Calculated properties

Within r2SCAN+rVV10, Cl₃Gd (space group Cmcm) is found to have an atomic volume of 24.0 Å3/atom. In experiments on Cl3Gd (P63/m), the volume is 24.09 Å³/atom (diffraction).

Hf3Ga2Al4 (space group C2/m) was studied in DFT-r2SCAN, where its atomic volume equals 17.6 Å3/atom.

Lu₂Ni₃Si₅ (space group Ibam) was studied in DFT-r2SCAN, where its atomic volume equals 14.3 Å3/atom.

GdH₈N₄Na (space group C2/c) was studied in DFT-r2SCAN, where its atomic volume equals 9.9 Å3/atom.

FeTe₂Ti₆ (space group P6̄2m) was studied in DFT-r2SCAN, where its atomic volume equals 17.4 Å3/atom.

Within DFT-r2SCAN, Ag₄Ga₅In₂ (space group Immm) is found to have an atomic volume of 19.3 Å3/atom.

Within DFT-r2SCAN, AsCu₂O₄ (space group I4₁/amd) is found to have an atomic volume of 11.3 Å3/atom.

Within DFT-r2SCAN, Cu₁₅S₂₀Ti₂V₃ (space group P4̄2m) is found to have an atomic volume of 19.8 Å3/atom.